Simulation summary

Zn₂STe (P4̄m2), ε_biax = +2.4% in the (001) plane; LDA; calculated bandgap: 0.91 eV [experiment: unstrained ZnS0.5Te0.5 (alloy): band gap 2.36 eV]
NaAg₂ (Fd3̄m); r²SCAN; calculated bandgap: 0.00 eV [experiment: band gap 0 eV (a metal, no gap)]
caesium bromide (Fm3̄m), in the CsCl lattice; PBE; calculated bandgap: 4.61 eV [experiment: unstrained CsBr (CsCl type, Pm-3m): band gap 7.3 eV (mostly low-temperature values)]
cubic strontium dichloride, P = 1.5 GPa; PBE0@PBE; calculated bandgap: 7.60 eV [experiment: SrCl2 (Fm-3m) at ambient pressure: band gap 7.5 eV]
Bi2O2Se (I4/mmm); r²SCAN; calculated bandgap: 0.91 eV
InAl₃Sb₄ (R3m); rSCAN; calculated bandgap: 1.12 eV
perovskite potassium tantalum oxide, ε_biax = -3.6% in the (001) plane; WC; calculated bandgap: 2.15 eV [experiment: unstrained KTaO3 (Pm-3m): band gap 3.6 eV (powder, diffuse reflectance absorption spectroscopy)]
Ca₂ZnN₂ (I4/mmm), P = 8 GPa; HSEsol; calculated bandgap: 1.37 eV [experiment: Ca2ZnN2 (crystalline Ca2ZnN2, I4/mmm) at ambient pressure: band gap 1.6 eV (powder)]
Sc₂InN₃ (I4/mmm), +1.2% [001] uniaxial strain; PBE; calculated bandgap: 0.52 eV
Cs₂SnBr₅Cl (I4mm); HSEsol; calculated bandgap: 2.53 eV
AlBAs₂ (P4̄m2), ε_biax = -1% in the (001) plane; GW (G0W0@PBE); calculated bandgap: 1.04 eV
TiAg (P4/nmm); rev-vdW-DF2; calculated bandgap: 0.00 eV